{"compound": "zinc-blende cadmium(II) telluride", "space_group": "F-43m", "system": "+1% uniaxial deformation along [001]", "method": "PET-OMAD-S (machine-learned potential)", "lowest zone-center optical phonon frequency (negative if imaginary) [1/cm]": 142.5}
{"compound": "GdLaRu4Si4", "space_group": "Cmmm", "system": "-0.5% biaxial strain parallel to (010)", "method": "GGA-PBEsol", "cell parameter a [angstrom]": 5.876, "b-axis length [angstrom]": 9.725, "c-axis lattice parameter [angstrom]": 5.874, "D_calc [g/cm3]": 8.043, "mean nearest-neighbor separation [angstrom]": 2.530, "shortest Ru–X distance (X in the first shell) [angstrom]": 2.361}
{"compound": "elemental selenium", "space_group": "P3121", "method": "vdW-DF-cx", "remark": "without LO-TO splitting", "maximum zone-center phonon frequency (no LO-TO splitting) [1/cm]": 197, "experiment": "Se (trigonal selenium, P3121): highest zone-centre phonon 237 cm⁻¹ (single crystal, A1, Raman)"}
{"compound": "Hf3Nb2N5", "space_group": "R-3m", "system": "-0.5% uniaxial strain along [1-100]", "method": "PET-OMat-S (machine-learned potential)", "strain energy [meV atom⁻¹]": 0.187, "uniaxial normal stress (compression negative) [GPa]": -1.168}
{"compound": "bismuth monoselenide", "space_group": "P21/c", "method": "GFN1-xTB (tight binding)", "remark": "doubtful: it relaxed to a cell whose proportions differ from the given one's by over 8%", "energy relative to the P-3m1 phase [meV atom⁻¹]": 115.2}
{"compound": "C3Nb4Zr2", "space_group": "C2/m", "system": "in the unit cell of Nb4V2C3", "method": "GGA-PBE", "DOS within ~0.2 eV of EF [states/eV per atom]": 0.604}
{"compound": "zirconium(IV) selenide", "space_group": "P-3m1", "system": "-1% uniaxial deformation along [1-100]", "method": "PBE+D3(BJ)", "strain energy [meV atom⁻¹]": 0.939, "uniaxial normal stress (compression negative) [GPa]": -1.082}
{"compound": "CrHfSb2", "space_group": "P-3m1", "system": "in the unit cell of TiCrSb2", "method": "GGA-PBEsol", "mean nearest-neighbor separation [angstrom]": 2.692, "average distance from the Hf site to its 8 nearest neighbors [angstrom]": 2.848}
{"compound": "Cd4Se3Te", "space_group": "P3m1", "system": "-1.5% uniaxial deformation along [0001]", "method": "PET-OMat-S+D3(BJ) (machine-learned potential)", "lowest zone-center optical phonon frequency (negative if imaginary) [1/cm]": 21.38}
{"compound": "β-zinc pyrovanadate", "space_group": "C2/m", "system": "-2.4% uniaxial deformation along [100]", "method": "LDA", "mean atomic volume [Å3/atom]": 11.5, "experiment": "unstrained Zn2V2O7 (C2/m): volume 12.71 Å³/atom (diffraction)"}
{"compound": "Cu7Zn", "space_group": "P2/m", "system": "+1.6% biaxial strain parallel to (001)", "method": "PW91", "remark": "doubtful: it includes the strain energy of another functional's geometry", "strain energy [meV atom⁻¹]": 5.680}
{"compound": "CGa2NTi4", "space_group": "P-3m1", "method": "GGA-PBE", "remark": "doubtful: it includes the strain energy of another functional's geometry", "formation enthalpy [eV per atom]": -1.01}
{"compound": "CaO6SrTi2", "space_group": "Pmm2", "system": "+0.75% uniaxial deformation along [100]", "method": "r²SCAN", "mean atomic volume [Å3/atom]": 11.8}
{"compound": "FeMnNi2", "space_group": "Imm2", "method": "GGA-PBEsol", "cell parameter a [angstrom]": 3.486, "b-axis length [angstrom]": 3.487, "c-axis lattice parameter [angstrom]": 6.995, "D_calc [g/cm3]": 8.911, "mean nearest-neighbor separation [angstrom]": 2.450, "shortest Mn–X distance (X in the first shell) [angstrom]": 2.443}
{"compound": "CoFePt2", "space_group": "R-3m", "method": "GGA-PBEsol", "direction-averaged ωp [eV]": 6.425, "Drude plasma frequency for light polarized in the basal plane [eV]": 7.222, "Drude plasma frequency for light polarized along c [eV]": 4.418, "⟨ρλ⟩ (orientational average) [10⁻¹⁶ Ω m²]": 7.166, "resistivity–mean free path product in the basal plane [10⁻¹⁶ Ω m²]": 5.693, "c-axis resistivity scaling figure of merit (ρ0λ) [10⁻¹⁶ Ω m²]": 14.85}
{"compound": "Ga2LiPd", "space_group": "Fm-3m", "system": "at p = 10 GPa", "method": "GGA-PBEsol", "remark": "without LO-TO splitting", "maximum zone-center phonon frequency (no LO-TO splitting) [1/cm]": 406}
{"compound": "Cs3O2Pt", "space_group": "P42/mnm", "method": "MACE-MPA-0 (machine-learned potential)", "mean atomic volume [Å3/atom]": 29.2}
{"compound": "ReSe4W", "space_group": "P-6m2", "method": "r2SCAN+rVV10", "degree of spin polarisation around EF [%]": 74.50, "maximum local spin moment [μB]": 0.886}
{"compound": "Y2Sc2AlInN6", "space_group": "P2/m", "system": "-4.5% biaxial strain in the (001) plane", "method": "LDA", "theoretical direct band gap [eV]": 0.560}
{"compound": "FeHO2", "space_group": "C2/c", "method": "GGA-PBEsol", "magnetic moment [Bohr magnetons per atom]": 0.00}
{"compound": "CuO3Zn2", "space_group": "Imm2", "method": "SevenNet-l3i5 (machine-learned potential)", "formation enthalpy [eV per atom]": -1.03}
{"compound": "rock-salt ThN", "space_group": "Fm-3m", "method": "rVV10", "DOS within ~0.2 eV of EF [states/eV per atom]": 0.505, "mean magnitude of the group velocity on the Fermi surface [10⁵ m/s]": 6.893, "Voigt–Reuss–Hill shear modulus [GPa]": 87.37, "Hill Young's modulus EH [GPa]": 224.4, "second-order elastic constant C11 [GPa]": 319.8, "second-order elastic constant C12 [GPa]": 100.3}
{"compound": "AsIn4P2Sb", "space_group": "P-4m2", "system": "ε_biax = +1.5% in the (001) plane, all other strains zero", "method": "GGA-PBEsol", "lowest zone-center optical phonon frequency (negative if imaginary) [1/cm]": 38.44}
{"compound": "HfO4Sn", "space_group": "Cmmm", "method": "GGA-PBEsol", "mean atomic volume [Å3/atom]": 12.3}
{"compound": "Ge2O8PbSi", "space_group": "Imm2", "system": "at p = 4 GPa", "method": "LDA", "theoretical electronic band gap [eV]": 1.36}
{"compound": "LiNbO3-type FeInO3", "method": "SCAN", "remark": "not the ground state; doubtful: it includes the strain energy of another functional's geometry", "formation enthalpy [eV per atom]": -1.72}
{"compound": "NaMgSb", "space_group": "P4/nmm", "method": "revTPSS", "mean atomic volume [Å3/atom]": 27.4, "experiment": "volume 27.57 Å³/atom (diffraction)"}
{"compound": "NbSi4Ta", "space_group": "P2", "system": "+3.38% [001]/[100] shear strain", "method": "r²SCAN", "DOS within ~0.4 eV of EF [states/eV per atom]": 0.283, "strain energy [meV atom⁻¹]": 7.819, "σ_shear [GPa]": 5.097}
{"compound": "MoS4W", "system": "ultrathin sheet, biaxially strained in plane by +0.75%", "method": "PBEsol+SOC", "theoretical electronic band gap [eV]": 1.59}
{"compound": "lutetium orthotantalate", "space_group": "P-4m2", "method": "MACE-MPA-0 (machine-learned potential)", "remark": "without LO-TO splitting", "maximum zone-center phonon frequency (no LO-TO splitting) [1/cm]": 657}
{"compound": "O4TaW", "space_group": "I-4m2", "method": "PET-MAD-S 1.6 (machine-learned potential)", "lowest zone-center optical phonon frequency (negative if imaginary) [1/cm]": 76.22}
{"compound": "Si6Ta2Ti", "space_group": "C222", "method": "GGA-PBEsol", "remark": "doubtful: it includes the strain energy of another functional's geometry", "formation enthalpy [eV per atom]": -0.62}